HfPt2Ni [I4/mmm] by rev-vdW-DF2 => average DOS within approximately ±0.2 eV of the Fermi level 0.546 states/eV per atom, mean Fermi speed 3.553 10⁵ m/s
Sb2Se2Te [R-3m], +1% uniaxial strain along [0001] by rVV10 => volume 30 Å³ per atom [experiment: unstrained Sb2Se2Te (R3m): volume 28.79 Å³/atom (diffraction)]
D0a Cu3Ti by PBEsol => lattice parameter along the a axis 4.254 Å, lattice constant b 5.363 Å, cell parameter along the c axis 4.367 Å, mass per unit volume 7.951 g/cm^3, average nearest-neighbour interatomic distance 2.513 Å
Ti3SbO2 [P-3m1], at 12 GPa by r2SCAN => average DOS within approximately ±0.2 eV of the Fermi level 0.735 states/eV per atom
AgAs2Na5S8 [#6], -0.75% uniaxial strain along [010] by PBEsol => volume 25 Å³ per atom
CaI3In [#11] by rVV10 => K0 17 GPa
Ca2Lu2O5 [#123] by SOGGA => heat of formation -3.0 eV/atom
CrPt6Zr [#123], on the lattice of VCrPt6 by PBEsol => average DOS within approximately ±0.2 eV of the Fermi level 0.922 states/eV per atom, degree of spin polarisation around EF 57.82 %, highest spin moment of any atom 2.806 μ_B, K_MCA (> 0 for an easy axis) 0.118 MJ/m³, element-resolved orbital moment for the most magnetic element 0.126 μ_B
TaMoAsBi [Imm2] by r2SCAN => volume 22 Å³ per atom
MgPb3S4 [#12], +2% biaxial strain in the (001) plane, other dimensions held by r2SCAN => calculated bandgap 1.2 eV
AgBr4CuZn [#1], P1 order with 67% unlike pairs by GFN1-xTB (tight binding) => volume 29 Å³ per atom
C26H16O2 [#14], at 1.5 GPa by vdW-DF2 => calculated Eg^dir 1.828 eV
MnPd [P4/mmm], +1% biaxial strain in the (001) plane by r2SCAN (remark: not the ground state) => net spin moment 2.3 Bohr magnetons per atom
CdPbRb2 [#63] by PBE0 => calculated bandgap 0.9 eV
Ag2HgSnS2Te2 [C2] by r2SCAN => volume 29 Å³ per atom
ordered Sc0.5In0.5N [#8] by r2SCAN => mean bond length between the In site and its 6 nearest neighbours 2.313 Å